MACE-MPA-0 (machine-learned potential) gives CsRbSrSe2O8 (R3m) a ΔH_f of -1.7 eV/atom.

MS0 predicts that Mo2ReS4Se2 (Cm) (remark: doubtful: it includes the strain energy of another functional's geometry) has a ΔH_f of -0.5 eV/atom.

DFT-HSE06 predicts that EuZnSbF (P4/nmm) (remark: doubtful: it includes the strain energy of another functional's geometry) has a ΔH_f of -1.9 eV/atom.

r2SCAN+D3(BJ) gives K4CdP2 (R-3m) (remark: doubtful: it includes the strain energy of another functional's geometry) a ΔH_f of -0.5 eV/atom.

rVV10 gives a sheet of GeRhTe3 (R-3) (1-layer-thick film) a ΔH_f of -0.1 eV/atom.

SCAN gives CoIr3Sb4P4 (P1) (remark: doubtful: it includes the strain energy of another functional's geometry) a ΔH_f of -0.6 eV/atom.

DFT-r2SCAN gives LaGaSe2 (Pm) a ΔH_f of -1.6 eV/atom.

DFT-HSE06 gives La2Sb (Pnma) (remark: doubtful: it includes the strain energy of another functional's geometry) a ΔH_f of -1.0 eV/atom. As measured, La2Sb (I4/mmm) has a formation enthalpy of -293.8 kJ/mol (300 K, direct-reaction isoperibol calorimetry).

DFT-HSE06 predicts that MgZnCd4S2Se4 (Cm) has a ΔH_f of -0.9 eV/atom.

DFT-PBEsol predicts that PtInF6 (C2/m) (remark: doubtful: it includes the strain energy of another functional's geometry) has a ΔH_f of -1.7 eV/atom.

revTPSS predicts that BSe (Fmm2) (remark: doubtful: it includes the strain energy of another functional's geometry) has a ΔH_f of -0.1 eV/atom.

vdW-DF3-opt2 predicts that a sheet of Ta3CSe3 (R-3) (1-layer-thick film) has a ΔH_f of -0.7 eV/atom.